Ag3In2BiO6 (space group C2/m), (010) surface, 10.2 Å film
functional: PBEsol0
calculated E$_{g}$ (direct): 3.443 eV

silicon(IV) oxide (SiO$_{2}$), (001) surface slab, about 8 Å thick, with hafnium in place of the outermost silicon
functional: hybrid DFT (HSE06)
calculated E$_{g}$ (direct): 2.148 eV

TaGe2Sb (space group R3m), (11-20) surface, 3.7 Å film
functional: DFT (PBEsol)
calculated E$_{g}$ (direct): 0.544 eV

beta-gallium sesquioxide, (100) surface plane, film 11.9 angstroms in thickness
functional: DFT (PBE)
calculated E$_{g}$ (direct): 2.253 eV
measured: bulk Ga2O3 (β, monoclinic, C2/m): smallest direct gap = 4.76 eV

SSb$_{2}$Te$_{2}$ (space group R3m, no. 160), 2D sheet, layer count 2
functional: BLYP
calculated E$_{g}$ (direct): 0.403 eV

1T-stannic selenide (space group P-3m1, no. 164), 2D sheet, layer count 4
functional: HSE06@PBE
calculated E$_{g}$ (direct): 1.595 eV
measured: bulk SnSe2 (CdI2 type (C6), P-3m1): smallest direct gap = 1.62 eV (direct transition, optical absorption)

BiSbTe$_{3}$ (space group R3m, no. 160)
functional: MS2
remark: doubtful: the gap is so narrow that the bands may be crossed or inverted
calculated E$_{g}$ (direct): 0.079 eV

ordered Mg$_{0.5}$Zn$_{0.5}$Se (space group P3m1, no. 156), (11-20) surface plane, film 6.2 angstroms in thickness
functional: HSE06+D4
calculated E$_{g}$ (direct): 3.426 eV

ordered AlP$_{0.5}$As$_{0.5}$ (space group R3m, no. 160), (11-20) surface plane, film 3.9 angstroms in thickness
functional: PBE+D4
calculated E$_{g}$ (direct): 2.208 eV

MgZnO2 (space group C2/m), (010) surface, 4.6 Å film
functional: DFT-LDA
remark: doubtful: the gap is so narrow that the bands may be crossed or inverted
calculated E$_{g}$ (direct): 0.098 eV
measured: MgZnO2 (alloy, P63mc): band gap = 4.5 eV (film)

O$_{5}$TiW (space group Pmn2$_{1}$, no. 31)
functional: revPBE
calculated E$_{g}$ (direct): 1.864 eV

SiP2 (space group Pbam), sheet, 3 layers
functional: hybrid DFT (HSE06)
calculated E$_{g}$ (direct): 1.541 eV
measured: bulk SiP2 (Pbam): optical gap = 1.89 eV (300 K, optical absorption)

Ge$_{2}$SeSnTe$_{2}$ (space group P3m1, no. 156), (11-20) surface plane, film 4.2 angstroms in thickness
functional: HSE06@PBE
calculated E$_{g}$ (direct): 1.410 eV

ordered AlP$_{0.75}$As$_{0.25}$ (space group R3m, no. 160), (11-20) surface plane, film 3.9 angstroms in thickness
functional: PBE+D3(BJ)
calculated E$_{g}$ (direct): 2.263 eV

lithium alanate (LiAlH$_{4}$) (space group P-43m, no. 215), (110) surface plane, film 5.7 angstroms in thickness
functional: hybrid DFT (HSE06)
calculated E$_{g}$ (direct): 6.037 eV

ordered Ge$_{0.25}$Si$_{0.75}$ (space group P3m1, no. 156)
functional: hybrid DFT (HSE06)
calculated E$_{g}$ (direct): 1.381 eV

SnSi2Ge3 (space group I-4m2), (100) surface, 4.0 Å film, hydrogen-capped
functional: hybrid DFT (HSE06)
calculated E$_{g}$ (direct): 2.198 eV

ordered CdSe$_{0.5}$Te$_{0.5}$ (space group R3m, no. 160), (11-20) surface plane, film 4.5 angstroms in thickness
functional: DFT (PBEsol)
calculated E$_{g}$ (direct): 1.923 eV

CdZn3O4 (space group P3m1), (11-20) surface, 4.9 Å film
functional: HSEsol
calculated E$_{g}$ (direct): 2.786 eV
measured: CdZn3O4 (alloy, P63mc): band gap = 2.46 eV (film, near-band-edge luminescence)

MgH4ZnO4 (space group P2/m)
functional: DFT-LDA
calculated E$_{g}$ (direct): 3.512 eV

LiAgCl2 (space group R3m), (11-20) surface, 6.0 Å film
functional: DFT (r2SCAN)
calculated E$_{g}$ (direct): 3.464 eV

HfZrO4 (space group Pc)
functional: HSE06@PBE
calculated E$_{g}$ (direct): 6.250 eV

ordered In$_{0.5}$Ga$_{0.5}$Se (space group Cm, no. 8)
functional: HSE06@PBE
calculated E$_{g}$ (direct): 1.977 eV

BiI$_{2}$LaO$_{2}$ (space group P4mm, no. 99), 2D sheet, layer count 3
functional: HSE06@PBE
calculated E$_{g}$ (direct): 2.047 eV